Calculated properties

When Mo1 Pd1 Ti1 Zr1 [No. 216] is calculated with MS-PBEl, the volume per atom is 16.9 A^3/atom.
We ran PET-OMat-S (machine-learned potential) on Au1 In2 Ti1 [No. 123] and found that its volume per atom is 19.7 A^3/atom.
When C1 F2 Sc2 [No. 166] (+0.75% biaxial strain parallel to (0001)) is calculated with rVV10, the volume per atom is 13.4 A^3/atom.
We ran r²SCAN on Ir5 Rh1 Si4 [No. 12] and found that its volume per atom is 14.0 A^3/atom.
When GaAl2As3 [I-4m2] (at 2 GPa) is calculated with LDA, the volume per atom is 21.8 A^3/atom.
When TiV2SnS8 [P2/m] is calculated with r²SCAN+D3(BJ), the volume per atom is 19.4 A^3/atom.
When Pd4 W1 [No. 166] is calculated with AM05, the volume per atom is 14.7 A^3/atom.
We ran r²SCAN-L on ScSi (scandium monosilicide) [No. 62] and found that its volume per atom is 17.9 A^3/atom.
We ran rev-vdW-DF2 on rutile-type iridium oxide and found that its volume per atom is 10.7 A^3/atom. In experiments on IrO2 (P42/mnm), the volume is 10.68 Å³/atom (diffraction).
When Ge1 S1 Sb2 [No. 122] is calculated with HSE06, the volume per atom is 28.9 A^3/atom.
We ran SCAN on Al1 Ga2 Ni3 [No. 164] and found that its volume per atom is 11.7 A^3/atom.
When Pb1 S2 Ti1 Zr1 [No. 63] is calculated with PBEsol, the volume per atom is 20.0 A^3/atom.
When Ba2MgCaSe4 [P2/m] is calculated with AM05, the volume per atom is 28.9 A^3/atom.
We ran PBEsol on Ag1 Al1 Cd2 Te4 [No. 121] and found that its volume per atom is 32.0 A^3/atom.
When 2H-silicon carbide [No. 186] (uniaxially strained by -0.5% along [11-20]) is calculated with PBEsol+D3, the volume per atom is 10.3 A^3/atom. Measurements on unstrained SiC (P63mc) find a volume of 10.34 Å³/atom (diffraction).
We ran PBEsol on cubic LaAlO3 [Pm-3m] and found that its volume per atom is 10.7 A^3/atom. In the lab, it shows a volume of 11.08 Å³/atom (diffraction).